Calculations on Ti6Cd2Cu (space group Fmmm) (+0.75% uniaxial strain along [010]) with r2SCAN yield an a of 3.956 Å, a b lattice parameter of 12.04 Å, a c of 12.98 Å, a calculated density of 6.185 g/cm³, an average nearest-neighbour interatomic distance of 2.777 Å and a d_min(Cu–first shell) of 2.750 Å.
Calculations on Cs4AgI3 (space group Cmmm) with r2SCAN yield an a of 10.99 Å, a b lattice parameter of 15.51 Å, a c of 5.476 Å, a calculated density of 3.631 g/cm³, an average nearest-neighbour interatomic distance of 3.866 Å and a d_min(Ag–first shell) of 3.853 Å.
With r2SCAN, we obtain for InB3N4 (space group P-43m, #215) (-1% (111) biaxial strain) an a of 3.996 Å, a calculated density of 5.292 g/cm³, an average nearest-neighbour interatomic distance of 1.693 Å, a d_min(In–first shell) of 1.962 Å, a largest In–ligand distance in the first coordination shell of 1.964 Å and a strain perpendicular to the (111) plane of 0.807 %.
Calculations on AuCu2Zn (space group I4/mmm, #139) with r2SCAN yield an a of 3.785 Å, a c of 7.573 Å, a calculated density of 11.92 g/cm³ and an average nearest-neighbour interatomic distance of 2.676 Å.
With r2SCAN, we obtain for CuHgInS3 (space group P1, #1) an a of 3.989 Å, a b lattice parameter of 5.680 Å, a c of 6.961 Å, a calculated density of 5.780 g/cm³, an average nearest-neighbour interatomic distance of 2.369 Å and a mean interatomic distance between sulfur and its 4 nearest neighbouring atoms of 2.461 Å.
Calculations on InAuCu2Sn8 (space group I4/mmm, #139) with r2SCAN yield an a of 6.568 Å, a c of 13.90 Å, a calculated density of 7.688 g/cm³ and an average nearest-neighbour interatomic distance of 2.844 Å.
With r2SCAN, we obtain for LaNi4Ge (space group Cmmm, #65) an a of 5.173 Å, a b lattice parameter of 8.406 Å, a c of 4.014 Å, a calculated density of 8.492 g/cm³ and an average nearest-neighbour interatomic distance of 2.512 Å.
Calculations on NbAu2 (space group P6/mmm, #191) (P = 8 GPa) with r2SCAN yield an a of 4.603 Å, a c of 2.711 Å, a calculated density of 16.25 g/cm³, an average nearest-neighbour interatomic distance of 2.675 Å, a d_min(Nb–first shell) of 2.711 Å and a largest Nb–ligand distance in the first coordination shell of 2.983 Å. Experiment gives NbAu2 (P6/mmm) at ambient pressure a = 4.63, c = 2.73 Å (diffraction).
Calculations on In7P3Bi2Sb2 (space group R3m, #160) with r2SCAN yield an a of 4.471 Å, a c of 77.22 Å, a calculated density of 5.807 g/cm³ and an average nearest-neighbour interatomic distance of 2.687 Å.
Calculations on CuGaCl4 (space group I-4) with r2SCAN yield an a of 5.460 Å, a c of 10.14 Å, a calculated density of 3.022 g/cm³, an average nearest-neighbour interatomic distance of 2.217 Å, a d_min(Ga–first shell) of 2.197 Å and a largest Ga–ligand distance in the first coordination shell of 2.197 Å.
Calculations on BiSc3S2Te4 (space group R3m, #160) with r²SCAN+D3(BJ) yield an a of 4.065 Å, a c of 59.05 Å, a calculated density of 5.414 g/cm³ and an average nearest-neighbour interatomic distance of 2.780 Å.
With r2SCAN, we obtain for Ni3Ga2In (space group P4/mmm) an a of 2.950 Å, a c of 8.972 Å, a calculated density of 9.154 g/cm³, an average nearest-neighbour interatomic distance of 2.512 Å and a mean interatomic distance between indium and its 8 nearest neighbouring atoms of 2.751 Å.
Calculations on RbLiCdO2 (space group C2/m, #12) (+1% (001) biaxial strain) with r2SCAN yield an a of 11.60 Å, a b lattice parameter of 3.650 Å, a c of 7.905 Å, a calculated density of 4.790 g/cm³, an average nearest-neighbour interatomic distance of 2.214 Å and a d_min(Li–first shell) of 1.987 Å.
Calculations on CuAlSn2O6 (space group R3) with r2SCAN yield an a of 5.259 Å, a c of 13.62 Å, a calculated density of 6.473 g/cm³ and an average nearest-neighbour interatomic distance of 1.973 Å.
With r2SCAN, we obtain for cubic perovskite BaMoO3 (space group Pm-3m) (-3% uniaxial strain along [111]) an a of 4.023 Å, a calculated density of 7.179 g/cm³, an average nearest-neighbour interatomic distance of 2.171 Å, a d_min(Mo–first shell) of 2.012 Å, a largest Mo–ligand distance in the first coordination shell of 2.012 Å and a mean lateral strain ε_lat of 0.904 %. As measured, unstrained BaMoO3 (cubic perovskite, Pm-3m) has a = 4.04 Å and a density of 7.08 g/cm³ (theoretical density).
With HSE06, we obtain for Ba3Mn2O8 (space group R-3m) an a of 5.731 Å, a c of 21.38 Å, a calculated density of 5.324 g/cm³, an average nearest-neighbour interatomic distance of 1.901 Å and a mean interatomic distance between barium and its 6 nearest neighbouring atoms of 2.811 Å. When it is measured, a = 5.711, c = 21.444 Å (rhombohedral (hexagonal setting), powder, 300 K, hexagonal setting, diffraction) and the density is 5.25 g/cm³.
With r2SCAN, we obtain for WAl5 (space group R32, #155) (uniaxial strain ε = +2.4% along [1-100]) an a of 4.974 Å, a c of 13.06 Å, a calculated density of 5.759 g/cm³, an average nearest-neighbour interatomic distance of 2.710 Å, a d_min(W–first shell) of 2.709 Å and a largest W–ligand distance in the first coordination shell of 2.897 Å. Measurements on unstrained WAl5 (δ, hexagonal, P63) find a density of 5.71 g/cm³ (X-ray).
With HSE06, we obtain for Fr4AuBr3 (space group Cmmm, #65) an a of 10.63 Å, a b lattice parameter of 15.02 Å, a c of 5.307 Å, a calculated density of 5.206 g/cm³ and an average nearest-neighbour interatomic distance of 3.753 Å.
With HSE06, we obtain for In5Ga2P5As2 (space group R3m, #160) (-0.75% (0001) biaxial strain) an a of 4.096 Å, a c of 71.24 Å, a calculated density of 4.900 g/cm³, an average nearest-neighbour interatomic distance of 2.480 Å, a d_min(As–first shell) of 2.495 Å and a largest As–ligand distance in the first coordination shell of 2.642 Å.
Calculations on MgZn5S4Se2 (space group P3m1) (+2% biaxial strain in the (0001) plane) with r2SCAN yield an a of 3.976 Å, a c of 19.01 Å, a calculated density of 4.067 g/cm³, an average nearest-neighbour interatomic distance of 2.382 Å, a d_min(Se–first shell) of 2.445 Å and a largest Se–ligand distance in the first coordination shell of 2.501 Å.
Calculations on Ca2AuAg (space group P4/mmm) with r2SCAN yield an a of 5.127 Å, a c of 3.666 Å, a calculated density of 6.635 g/cm³ and an average nearest-neighbour interatomic distance of 3.151 Å.
With r2SCAN, we obtain for Sn2GeSi5 (space group P3m1, #156) (+0.8% (0001) biaxial strain) an a of 4.084 Å, a c of 13.40 Å, a calculated density of 3.864 g/cm³, an average nearest-neighbour interatomic distance of 2.461 Å, a d_min(Ge–first shell) of 2.416 Å and a largest Ge–ligand distance in the first coordination shell of 2.480 Å.
With r2SCAN, we obtain for CaLaPdCu (space group Amm2, #38) an a of 4.407 Å, a b lattice parameter of 4.051 Å, a c of 10.99 Å, a calculated density of 5.909 g/cm³ and an average nearest-neighbour interatomic distance of 2.888 Å.
With r2SCAN, we obtain for Mg2Pd2Al (space group Immm, #71) an a of 4.018 Å, a b lattice parameter of 5.542 Å, a c of 7.782 Å, a calculated density of 5.528 g/cm³ and an average nearest-neighbour interatomic distance of 2.587 Å.
With HSE06, we obtain for MgHgBeS3 (space group Imm2) an a of 3.796 Å, a b lattice parameter of 3.818 Å, a c of 17.01 Å, a calculated density of 4.448 g/cm³, an average nearest-neighbour interatomic distance of 2.319 Å and a d_min(Hg–first shell) of 2.529 Å.
Calculations on CsAcF4 (space group P4/mmm, #123) (uniaxial strain ε = +3% along [001]) with r2SCAN yield an a of 4.229 Å, a c of 7.208 Å, a calculated density of 5.616 g/cm³, an average nearest-neighbour interatomic distance of 2.619 Å, a d_min(F–first shell) of 2.531 Å and a largest F–ligand distance in the first coordination shell of 3.060 Å.
With r2SCAN, we obtain for B7P2Bi3Sb2 (space group R3m, #160) (P = 2.5 GPa) an a of 3.623 Å, a c of 62.31 Å, a calculated density of 7.091 g/cm³, an average nearest-neighbour interatomic distance of 2.144 Å, a d_min(Bi–first shell) of 2.265 Å and a largest Bi–ligand distance in the first coordination shell of 2.373 Å.
With HSE06, we obtain for BaCO3 (space group Imm2, #44) an a of 4.138 Å, a b lattice parameter of 7.220 Å, a c of 5.416 Å, a calculated density of 4.050 g/cm³ and an average nearest-neighbour interatomic distance of 1.569 Å. Experiment gives BaCO3 (witherite, Pnma) a density of 4.275 g/cm³ (given as specific gravity).
Calculations on HfZrRu2Sb2 (space group P-4m2) (+1.2% uniaxial strain along [110]) with r2SCAN yield an a of 4.471 Å, a c of 6.280 Å, a calculated density of 9.466 g/cm³, an average nearest-neighbour interatomic distance of 2.729 Å, a d_min(Hf–first shell) of 2.724 Å and a largest Hf–ligand distance in the first coordination shell of 2.724 Å.
With r2SCAN, we obtain for Ti3Mo2Si2C7 (space group R3m) (-2.25% biaxial strain in the (0001) plane) an a of 3.145 Å, a c of 58.26 Å, a calculated density of 4.748 g/cm³, an average nearest-neighbour interatomic distance of 1.951 Å, a d_min(Ti–first shell) of 1.982 Å and a largest Ti–ligand distance in the first coordination shell of 2.105 Å.
Calculations on CdZnIn4O8 (space group R3m, #160) with r2SCAN yield an a of 6.459 Å, a c of 15.42 Å, a calculated density of 6.842 g/cm³ and an average nearest-neighbour interatomic distance of 2.118 Å.
Calculations on SbNbO4 (space group Cmc2_1, #36) (-1.6% (001) biaxial strain) with HSE06 yield an a of 3.851 Å, a b lattice parameter of 14.47 Å, a c of 5.927 Å, a calculated density of 5.605 g/cm³, an average nearest-neighbour interatomic distance of 1.929 Å and a d_min(Sb–first shell) of 1.989 Å. Experiment gives unstrained SbNbO4 (stibiocolumbite, Pna21) a density of 5.68 g/cm³ (calculated from unit cell, X-ray).